Formula, Space group, Case, Theory, Remark, Result, lab value
RuO₂, "P4₂/mnm, No. 136", -, WC, -, volume 10.3 Å³ per atom, volume 10.45 Å³/atom (diffraction)
Ba₃ZrSn₂O₉, "P3̄m1, No. 164", -, DFT (r2SCAN), -, formation energy -2.86 eV per atom, -
ZnGeN₂, "R3m, No. 160", -, DFT (PBE), without LO-TO splitting, highest zone-center phonon 725 cm⁻¹, "ZnGeN2 (Pna21): highest zone-centre phonon 785.9 cm⁻¹ (single crystal, polarized micro-Raman)"
Ge₃N₄, "I4̄3d, No. 220", -, PW91, -, computed band gap 1.94 eV, -
Cu₂GaAlO₄, "P2/m, No. 10", -, DFT (r2SCAN), -, computed smallest direct gap 1.608 eV, -
Cs2BaSnI6, P4/m, -0.5% biaxial strain in the (001) plane, DFT (PBEsol), -, volume 49.4 Å³ per atom, -
Co₃PdGeSi₃, "Pm, No. 6", on the lattice of Pt3PdGeSi3, revPBE, -, density of states within about 0.2 eV of the Fermi level 0.539 states/eV per atom, -
L12 NiAu₃, "Pm3̄m, No. 221", -, SevenNet-l3i5 (machine-learned potential), -, longitudinal speed of sound in a polycrystal 3.583 km/s; transverse speed of sound in a polycrystal 1.314 km/s; elastic Debye temperature 174.8 K, -
ordered Ta₀.₇₅Nb₀.₂₅Ir₂, "P3m1, No. 156", -, LAK, -, density of states within about 0.4 eV of the Fermi level 0.798 states/eV per atom, -
LiZnAuSn, F-43m, -, PET-OMat-S (machine-learned potential), without LO-TO splitting, highest zone-center phonon 246 cm⁻¹, -
wurtzite AlAs, -, +1.5% biaxial strain in the (0001) plane, DFT (PBE), -, volume 24.1 Å³ per atom, unstrained AlAs (F-43m): volume 22.67 Å³/atom (diffraction)
matlockite-type BiOI, -, +0.8% biaxial strain in the (001) plane, DFT (LDA), -, computed smallest direct gap 1.564 eV, "unstrained BiOI (P4/nmm): smallest direct gap 1.94 eV (298 K, optical absorption)"
olivine-type Mg₂SnS₄, -, -, DFT (LDA), -, computed smallest direct gap 1.816 eV, "band gap 2.05 eV (orthorhombic, approximate)"
LiLaVAs₂, "Pmmm, No. 47", -, DFT (PBEsol), without LO-TO splitting, highest zone-center phonon 478 cm⁻¹, -
ordered Ge₀.₅Si₀.₅O₂, "C2, No. 5", -1% uniaxial strain along [001], DFT (LDA), -, electron effective mass 0.62 electron masses, -
BiSbO4, Cmmm, +0.8% uniaxial strain along [001], DFT (PBE), -, volume 14.8 Å³ per atom, "unstrained BiSbO4 (C2/c): volume 12.86 Å³/atom (293 K, diffraction)"